crystal & symmetry & system & theory & remark & result & experimental value \\
\hline
FeNi & R$\bar{3}$m & +1.5% (0001) biaxial strain & RPBE & - & density of electronic states g(E) within roughly 0.2 eV on either side of the Fermi level 0.887 states/eV per atom; ⟨v$_F$⟩ 3.476 10⁵ m/s; spin polarization near the Fermi level -60.01 %; largest single-site spin moment (m$_{max}$) 2.513 μB & unstrained FeNi (alloy, Fm-3m): ordered moment = 2.6 μB (for Fe, neutron diffuse scattering) \\
rock-salt ZrS & Fm-3m & - & DFT-LDA & - & bulk modulus 156 GPa & - \\
Co$_3$Ti$_3$GeSi$_2$ & P$\bar{6}$ & under uniaxial strain of +2.4% in the [1$\bar{1}$00] direction & DFT-LDA & - & unit cell dimension a 6.065 Å; unit-cell edge length c 3.594 Å; mass density 6.607 g cm⁻³; mean nearest-neighbour distance 2.379 Å; shortest bond length from Si to its first coordination sphere 2.290 Å; first-shell Si bond distance (max.) 2.572 Å & - \\
Li2TaNbO6 & R-3 & - & HSE06@PBE & - & calculated E$_{gap}$ 4.8 eV & - \\
As1 Br1 Fe2 & P6̄m2 & P = 15 GPa & DFT (PBEsol) & - & volume change -18.04 % & - \\
FeAs$_2$O$_6$ & Pmna & - & PBE+U & - & formation energy per atom -1.6 eV/atom & - \\
CdTe & P6$_3$mc & - & DFT-LDA & - & cell volume per atom 33 Å^3/atom & CdTe (F-43m): volume = 34.01 Å³/atom (diffraction) \\
W$_2$SSe$_3$ & P3m1 & under uniaxial strain of -0.5% in the [1$\bar{1}$00] direction & r2SCAN meta-GGA & - & hole effective mass m$_h$* harmonically averaged over directions 0.745 mₑ & - \\
Ga$_2$Tl$_2$SSe$_3$ & P3m1 & - & optB88-vdW & - & formation energy per atom -0.4 eV/atom & - \\
IrTiSi$_2$ & Pmmm & - & DFT (PBEsol) & without LO-TO splitting & ω$_{max}$(Γ) 404 cm-1 & - \\
WGeSi & I4mm & -3% (001) biaxial strain & DFT (PBE) & - & cell volume per atom 14 Å^3/atom & - \\
SnSi$_2$Ge$_3$ & Imm2 & - & DFT (PBEsol) & - & unit cell dimension a 4.044 Å; b 12.12 Å; unit-cell edge length c 5.726 Å; mass density 4.649 g cm⁻³; mean nearest-neighbour distance 2.430 Å; shortest bond length from Sn to its first coordination sphere 2.595 Å & - \\